Calculated properties

Ge (germanium) / PBE / calculated density 5.030 g cm⁻³ / average nearest-neighbor distance ⟨d_NN⟩ 2.497 Å / length of lattice vector a 5.767 Å / avg. distance from Ge to its 4 NNs 2.497 Å [measured: density 5.36 g/cm³ (298 K), a = 5.658 Å (diamond, table headed low temperature)]
CsMgBr3 [P63/mmc] / LAK / harmonic average of the effective mass of holes over crystal directions 1.377 mₑ
GaInSeTe, freestanding sheet / r2SCAN+D3(BJ) (remark: doubtful) / conduction band minimum below the vacuum level 4.38 eV
SnSi₂CGe₂ [Imm2, orthorhombic] / PBE / electronic density of states near the Fermi level (within about 0.4 eV) 0.204 states/eV per atom
SnSSe, sheet, two layers, turned 180°, Se over Sn / HSEsol / computed smallest direct gap 1.770 eV
wurtzite zinc telluride [P6₃mc, hexagonal] / GLLB-SC / CBM effective mass 0.10 mₑ [measured: ZnTe (phase not stated): electron mass 0.122 m_e (3.5 K, cyclotron resonance)]
WNbS₂Se₂ [Pm, monoclinic], 2:2 superlattice / PBE+D3(BJ) / avg. distance from W to its 6 NNs 2.485 Å / avg. distance from Nb to its 6 NNs 2.514 Å
NbVTaCN₂ [Amm2, orthorhombic], 2:2 superlattice / r2SCAN / ΔE_f -0.94 eV per atom
ZrCl₄ (zirconium(IV) chloride) [P2/c, monoclinic] / PBE+D3(BJ) / length of lattice vector a 6.326 Å / unit-cell parameter b 7.407 Å / c-axis lattice parameter 6.208 Å / calculated density 2.808 g cm⁻³ / average nearest-neighbor distance ⟨d_NN⟩ 2.395 Å / lattice angle β of the conventional cell 108.7 degrees [measured: a = 6.361, b = 7.407, c = 6.256 Å (X-ray diffraction, on the paper's own axes), density 2.78 g/cm³ (single crystal, X-ray density, X-ray diffraction)]
WHfS₂Se₂ [P3m1, trigonal], 1:1 superlattice / r2SCAN / electronic density of states near the Fermi level (within about 0.4 eV) 0.149 states/eV per atom
GaInTe₂, freestanding sheet / PBE+D3(BJ) / ΔE_f -0.19 eV per atom
NiBr₂ (nickel dibromide), freestanding sheet / PBE+D3(BJ) / largest on-site spin moment 1.371 μ_B
ScLuLa₆ [Pmm2, orthorhombic], 3:3 superlattice / r2SCAN / electronic density of states near the Fermi level (within about 0.4 eV) 1.554 states/eV per atom
MgCuBe₄ [F4̄3m, cubic] / PBEsol (remark: doubtful: it includes the strain energy of another functional's geometry) / ΔE_f -0.02 eV per atom
HfSe₂ (hafnium(IV) selenide), freestanding sheet, 2L, θ = 180°, Se atop Hf / PBE+D3(BJ) / length of lattice vector a 3.727 Å / average nearest-neighbor distance ⟨d_NN⟩ 2.673 Å / vertical distance between the top and bottom atoms 9.371 Å / spacing d between monolayer centers in the bilayer 6.198 Å
MoSSe, freestanding sheet / PBEsol (remark: doubtful) / conduction band minimum below the vacuum level 4.44 eV